Pr3Ni4Ge4 [Immm, #71] by r2SCAN -> ρ_a(300 K) 38 μΩ-cm, resistivity ρ_b at T = 300 K 52 μΩ-cm, resistivity parallel to c at 300 K 89 μΩ-cm
GdGa [Cmcm, #63] by PBEsol -> ρ_a(300 K) 79 μΩ-cm, resistivity ρ_b at T = 300 K 98 μΩ-cm, resistivity parallel to c at 300 K 56 μΩ-cm
1T-NiTe2 [P-3m1, #164] by r2SCAN -> ρ_a(300 K) 25 μΩ-cm, resistivity parallel to c at 300 K 27 μΩ-cm
LaRh2P2 [P4/nmm] by r2SCAN -> ρ_a(300 K) 44 μΩ-cm, resistivity parallel to c at 300 K 130 μΩ-cm
Pd3Se2 [R32, #155] by r2SCAN -> ρ_a(300 K) 26 μΩ-cm, resistivity parallel to c at 300 K 26 μΩ-cm
TiP-type HfP [P6_3/mmc, #194] by r2SCAN -> ρ_a(300 K) 24 μΩ-cm, resistivity parallel to c at 300 K 42 μΩ-cm
Sr2Cu2Zn [Immm, #71] by r2SCAN -> ρ_a(300 K) 17 μΩ-cm, resistivity ρ_b at T = 300 K 32 μΩ-cm, resistivity parallel to c at 300 K 53 μΩ-cm
Ti5Ge4 [Pnma] by PBEsol -> ρ_a(300 K) 120 μΩ-cm, resistivity ρ_b at T = 300 K 120 μΩ-cm, resistivity parallel to c at 300 K 86 μΩ-cm
TiMnAs2 [P-3m1, #164] by PBEsol -> ρ_a(300 K) 41 μΩ-cm, resistivity parallel to c at 300 K 24 μΩ-cm
TaRh3Al2 [P4/mmm, #123] by r2SCAN -> ρ_a(300 K) 8.8 μΩ-cm, resistivity parallel to c at 300 K 7.7 μΩ-cm
Sr3Al2Sn2 [Immm, #71] by r2SCAN -> ρ_a(300 K) 49 μΩ-cm, resistivity ρ_b at T = 300 K 63 μΩ-cm, resistivity parallel to c at 300 K 490 μΩ-cm
Ta4CoP [P4/mcc] by r2SCAN -> ρ_a(300 K) 130 μΩ-cm, resistivity parallel to c at 300 K 85 μΩ-cm
TaMoC [P4/nmm] by PBEsol with spin–orbit coupling -> ρ_a(300 K) 27 μΩ-cm, resistivity parallel to c at 300 K 33 μΩ-cm
Nb4GaSnC2 [P-6m2, #187] by PBEsol with spin–orbit coupling -> ρ_a(300 K) 17 μΩ-cm, resistivity parallel to c at 300 K 76 μΩ-cm
Ti2AlC [R3m, #160] by r2SCAN -> ρ_a(300 K) 9.9 μΩ-cm, resistivity parallel to c at 300 K 90 μΩ-cm [experiment: Ti2AlC (P63/mmc): resistivity = 22.7 μΩ cm (ceramic), resistivity = 36 μΩ cm (295 K)]
V5SiB2 T2 phase by r2SCAN -> ρ_a(300 K) 24 μΩ-cm, resistivity parallel to c at 300 K 20 μΩ-cm
SrMgPd [Pnma, #62] by r2SCAN -> ρ_a(300 K) 13 μΩ-cm, resistivity ρ_b at T = 300 K 11 μΩ-cm, resistivity parallel to c at 300 K 18 μΩ-cm
ScNi6P4 [P-6m2, #187] by r2SCAN -> ρ_a(300 K) 43 μΩ-cm, resistivity parallel to c at 300 K 25 μΩ-cm
HoNiAl [P-62m] by r2SCAN -> ρ_a(300 K) 61 μΩ-cm, resistivity parallel to c at 300 K 24 μΩ-cm
MgTiRh [P4/nmm, #129] by r2SCAN -> ρ_a(300 K) 21 μΩ-cm, resistivity parallel to c at 300 K 52 μΩ-cm
BaPdAs [P-6m2, #187] by r2SCAN -> ρ_a(300 K) 22 μΩ-cm, resistivity parallel to c at 300 K 410 μΩ-cm
LuNi2Ge2 [I4/mmm, #139] by r2SCAN -> ρ_a(300 K) 30 μΩ-cm, resistivity parallel to c at 300 K 16 μΩ-cm
Y2Au [Pnma, #62] by r2SCAN -> ρ_a(300 K) 92 μΩ-cm, resistivity ρ_b at T = 300 K 83 μΩ-cm, resistivity parallel to c at 300 K 120 μΩ-cm
Ti3Se [Cmcm, #63] by r2SCAN -> ρ_a(300 K) 89 μΩ-cm, resistivity ρ_b at T = 300 K 88 μΩ-cm, resistivity parallel to c at 300 K 84 μΩ-cm
Ru7B3 [P6_3mc, #186] by r2SCAN -> ρ_a(300 K) 160 μΩ-cm, resistivity parallel to c at 300 K 110 μΩ-cm
Sc8InS4 [I4/m, #87] by r2SCAN -> ρ_a(300 K) 87 μΩ-cm, resistivity parallel to c at 300 K 31 μΩ-cm
Fe3Co4Al [P4/mmm, #123] by PBEsol -> ρ_a(300 K) 4.4 μΩ-cm, resistivity parallel to c at 300 K 4.2 μΩ-cm
BaSrSi2 [Amm2] by r2SCAN -> ρ_a(300 K) 28 μΩ-cm, resistivity ρ_b at T = 300 K 63 μΩ-cm, resistivity parallel to c at 300 K 160 μΩ-cm
D022 HfGa3 by r2SCAN -> ρ_a(300 K) 11 μΩ-cm, resistivity parallel to c at 300 K 12 μΩ-cm
SmAu2Si2 [I4/mmm, #139] by r2SCAN -> ρ_a(300 K) 17 μΩ-cm, resistivity parallel to c at 300 K 15 μΩ-cm
Sr3Ca2Al9 [R-3m] by r2SCAN -> ρ_a(300 K) 26 μΩ-cm, resistivity parallel to c at 300 K 170 μΩ-cm
Rh6Sn5B2 [P-62m, #189] by r2SCAN -> ρ_a(300 K) 20 μΩ-cm, resistivity parallel to c at 300 K 18 μΩ-cm